Computed values

With SCAN, we obtain for CaI2 (P-3m1, #164) a lattice constant a of 4.504 Å and a lattice parameter c of 7.168 Å. As measured, it has a = 4.48 Å (CdI2 type).
Calculations on B2 YAg with r²SCANh yield a mean atomic volume of 23.9 Å³/atom. Measurements on it find a volume of 23.52 Å³/atom (diffraction).
With PBE+D3, we obtain for FeB-type LaSi (Pnma) a formation energy per atom of -0.78 eV per atom. Experiment gives it a formation enthalpy of -130 kJ/mol (298 K).
Calculations on triclinic RuP4 with DFT (LDA) yield a formation energy per atom of -0.55 eV per atom.
Calculations on LiEuPSe4 (Ama2, #40) with BEEF-vdW yield a μ_spin(Eu) of 6.86 μ_B.
With AM05, we obtain for Ba3Ta2Se9 (P21/c, #14) a formation energy per atom of -1.27 eV per atom.
Calculations on alpha-quartz-type GaAsO4 (P3121) with revPBE+D3, Reuss's bound, as under hydrostatic pressure yield a B_0 of 37 GPa.
With DFT-HSE06, we obtain for alpha-SrAl2O4 a lattice constant a of 5.163 Å, a unit cell dimension b of 8.828 Å, a lattice parameter c of 8.466 Å and a unit cell parameter beta of 93.55 degrees. Measurements on it find a = 8.447, b = 8.816, c = 5.163 Å (diffraction, on the paper's own axes).
Calculations on BeAl6O10 (P21/c, #14) with PBE0 yield a theoretical E_g of 8.22 eV.
With G₀W₀@PBE, we obtain for Sn2P2S6 (Pc, #7) (at the r²SCAN equilibrium geometry) a theoretical E_g (direct) of 3.16 eV.
With BEEF-vdW, we obtain for RbPb2Cl5 (P21/c, #14) a lattice constant a of 9.187 Å, a unit cell dimension b of 8.488 Å, a lattice parameter c of 12.917 Å and a unit cell parameter beta of 90.62 degrees.
Calculations on BaGd2CuO5 (Pnma) with B3LYP yield a static ε_r of 22.3. As measured, it has a static permittivity of 16 (at 11.05 GHz).
With r²SCAN-L, we obtain for Heusler Ni2NbAl a mean atomic volume of 13.3 Å³/atom.
With B3LYP, we obtain for åkermanite (Ca2MgSi2O7) a theoretical E_g (direct) of 7.05 eV.
With RPBE, we obtain for Pb2(VO)3(SeO3)5 (Pnma, #62) (remark: it relaxed far from the starting structure) a formation energy per atom of -1.24 eV per atom.
Calculations on B2 ScIr with DFT-r2SCAN yield a formation energy per atom of -1.12 eV per atom. In the lab, ScIr (Pm-3m) shows a formation enthalpy of -180 kJ/mol (give or take 0.031, by direct synthesis calorimetry).